Computed values

| crystal | space group | case | observed | theory | remark | result |
|---|---|---|---|---|---|---|
| trigonal Mo2W2Se3Te5 | P3m1 | -1.6% (0001) biaxial strain | - | optB88-vdW | - | calculated electronic band gap 0.2 eV |
| rhombohedral ZnHgS2 | R3m | -2.4% (11-20) biaxial strain | - | GGA-PBE | - | E_strained − E_unstrained 8.693 meV per atom; average of the two in-plane principal stresses (tension taken as positive) -2.472 GPa |
| orthorhombic Zn2PbSeTe2 | Imm2 | - | - | r²SCAN | - | enthalpy of formation -0.5 eV atom⁻¹ |
| tetragonal Sn2ZrPb3O9 | P4mm | - | - | LDA | doubtful: it includes the strain energy of another functional's geometry | enthalpy of formation -2.1 eV atom⁻¹ |
| orthorhombic TiWO4 | Cmmm | - | - | GGA-PBEsol | - | a-axis length 6.628 angstrom; b lattice parameter 6.858 angstrom; lattice parameter c 2.837 angstrom; theoretical density 7.616 g cm⁻³; mean nearest-neighbor separation 1.971 angstrom; smallest first-neighbour distance of titanium 1.962 angstrom |
| Cr2CN | P-6m2 | +2.4% biaxial strain in the (10-10) plane, other dimensions held | - | GGA-PBEsol | - | mean nearest-neighbor separation 2.026 angstrom; smallest first-neighbour distance of chromium 2.006 angstrom; longest Cr bond length in the first coordination shell 2.061 angstrom |
| B2 TiRu | Pm-3m | - | - | GGA-PBE | - | density of states N(E) averaged over approximately E_F ± 0.2 eV 0.270 states/eV per atom; mean magnitude of the group velocity on the Fermi surface 6.316 10⁵ m/s; intraband plasma frequency ω_p (isotropic average) 4.686 eV; direction-averaged ρλ 15.73 10⁻¹⁶ Ω m² |
| Hf3Ti3N4 | R32 | at 8 GPa | - | GGA-PBEsol | - | volume 12 A^3/atom |
| B33 NiZr | - | -1.6% (001) biaxial strain | NiZr (Cmcm): a = 3.268, c = 4.101 Å (on the paper's own axes) | r²SCAN | - | a-axis length 3.218 angstrom; b lattice parameter 9.844 angstrom; lattice parameter c 4.119 angstrom; theoretical density 7.633 g cm⁻³; mean nearest-neighbor separation 2.650 angstrom; smallest first-neighbour distance of nickel 2.631 angstrom |
| hexagonal GaInSSe | P-6m2 | - | - | HSE06@PBE | - | calculated electronic band gap 1.3 eV |
| tetragonal Ti2HfSr3O9 | P4/mmm | - | - | GGA-PBEsol | doubtful: it includes the strain energy of another functional's geometry | enthalpy of formation -3.3 eV atom⁻¹ |
| cubic Al2PAs | F-43m | - | - | revPBE | doubtful: it includes the strain energy of another functional's geometry | enthalpy of formation -0.5 eV atom⁻¹ |
| Ti4TaNb2Al9 | Pmmm | - | - | PET-OMat-S (machine-learned potential) | - | bulk modulus 120 GPa |
| orthorhombic InZrBaSi2 | Cmmm | - | - | GGA-PBE | - | volume 25 A^3/atom |
| orthorhombic PbGeSSe | Pmn21 | [001]–[100] shear strain: +3% | - | GLLB-SC | - | effective mass of electrons 0.22 mₑ |
| MgGeO2 | P4mm | - | - | LDA | - | effective mass of electrons 0.53 mₑ |
| Tl2AuCuO2 | C2/m | - | - | GGA-PBEsol | - | polycrystalline transverse sound velocity 0.680 km s⁻¹; Θ_D (elastic) 82.72 K |
| monoclinic SnMg2SiN4 | C2 | - | - | r²SCAN | - | volume 12 A^3/atom |
| TiHfSe2Te2 | - | ultrathin sheet, uniaxial strain of +1.2% in the sheet plane, transverse to the shortest primitive vector | - | PET-OMat-S (machine-learned potential) | - | E_strained − E_unstrained 0.869 meV per atom; uniaxial stress (tension positive) 0.566 N/m |
| monoclinic GaAlN2 | C2/m | - | - | HSE06@PBE | - | calculated electronic band gap 2.6 eV |
| Pd2LiBi | Pm-3m | - | - | GGA-PBEsol | - | density of states N(E) averaged over approximately E_F ± 0.4 eV 0.382 states/eV per atom |
| rhombohedral Al4InN5 | R-3m | -2.25% (0001) biaxial strain | - | GGA-PBEsol | - | a-axis length 2.880 angstrom; lattice parameter c 36.67 angstrom; theoretical density 5.540 g cm⁻³; mean nearest-neighbor separation 2.039 angstrom; smallest first-neighbour distance of indium 2.236 angstrom; longest In bond length in the first coordination shell 2.236 angstrom |
| tetragonal ZnMgO2 | P4/mmm | - | - | GGA-PBE | - | static dielectric constant κ 18 |
| orthorhombic SnSiO4 | Cmmm | -2% (001) biaxial strain | - | GGA-PBEsol | - | calculated electronic band gap 2.4 eV |
| PbF2 (lead(II) fluoride) | - | ultrathin sheet | - | LDA (VWN) | - | calculated electronic band gap 3.4 eV |
| orthorhombic ZnCa3F8 | Cmmm | -1.2% (100) biaxial strain | - | GGA-PBE | - | E_strained − E_unstrained 2.313 meV per atom; average of the two in-plane principal stresses (tension taken as positive) -2.049 GPa |
| orthorhombic Al2Ba3Si2 | Immm | (100) biaxial strain, ε_∥ = +3%, ε_⊥ = 0 | - | MS2 | - | calculated electronic band gap 0.0 eV |
| cubic double perovskite MoCaBa2O6 | - | (001) biaxial strain, ε_∥ = +3%, ε_⊥ = 0 | - | SCAN | - | calculated electronic band gap 2.3 eV |
| hexagonal MoZrSi | P-62m | - | - | GGA-PBEsol | - | volume 16 A^3/atom |
| orthorhombic Sn2GeSi2 | Imm2 | - | - | r²SCAN | - | longest Sn bond length in the first coordination shell 2.760 angstrom |
| monoclinic Mn2CoFeB4 | Pm | - | - | SevenNet-l3i5 (machine-learned potential) | - | enthalpy of formation -0.5 eV atom⁻¹ |
| In5Al3P7As | Cm | +1.5% biaxial strain in the (001) plane | - | PBE0@PBE | - | calculated direct band gap 2.594 eV |